DFT results

CuLiO2 (#141) | r²SCAN | volume: 9.2 Å³ per atom
Nb3C2O2 (#166) | r²SCAN | volume: 11.7 Å³ per atom
AlInTeO6 (#149) | LDA | volume: 10.8 Å³ per atom
Er4Cu(C2O4)2(HPO3)4(OH)·7H2O (#1) | r2SCANh | volume: 10.3 Å³ per atom
Cu8ScBa (#191) | r²SCAN | volume: 18.0 Å³ per atom
KIr3Ga2 (P6/mmm) | r²SCAN | volume: 17.6 Å³ per atom
Sn2CsI5 (#140) | r2SCAN+rVV10 | volume: 40.5 Å³ per atom
Hf2TlTe4 (#12) | r2SCAN+rVV10 | volume: 33.5 Å³ per atom
GaPt3Rh2 (#12) | r²SCAN | volume: 14.6 Å³ per atom
Be3K2S4 (#72) | r²SCAN | volume: 18.8 Å³ per atom
HfLi2Br6 (#162) | r2SCAN+rVV10 | volume: 25.5 Å³ per atom
Al3AuIr5Zr (#123) | r²SCAN | volume: 14.6 Å³ per atom
InSO5H (#9) | r²SCAN | volume: 12.2 Å³ per atom
PtCs2 (#194) | PBE | volume: 40.3 Å³ per atom
BaLa2BeO5 (I4/mcm) | r²SCAN | volume: 14.0 Å³ per atom [measured: BaLa2BeO5 (P21/c): volume 14.01 Å³/atom (diffraction)]
BiInAu3 (#14) | r2SCAN+rVV10 | volume: 22.2 Å³ per atom
ThPt2Ge2 (I4/mmm) | r2SCAN+rVV10 | volume: 19.0 Å³ per atom
BaLaBi (I4/mmm) | PBE | volume: 40.4 Å³ per atom
Pd2SmSi2 (#139) | r²SCAN | volume: 17.4 Å³ per atom
rutile CrO2 (#136) | r2SCAN+U | volume: 9.5 Å³ per atom [measured: volume 9.50 Å³/atom (diffraction)]
RbSnTeCl (Pmn21) | HSE06 | volume: 36.0 Å³ per atom
ZnSr2Ge2OSe6 (#113) | r²SCAN | volume: 26.1 Å³ per atom
Al8Cu4NbH (#107), treated as non-magnetic | r²SCAN | volume: 13.3 Å³ per atom
Bi2CaKO6 (#26) | r²SCAN | volume: 14.5 Å³ per atom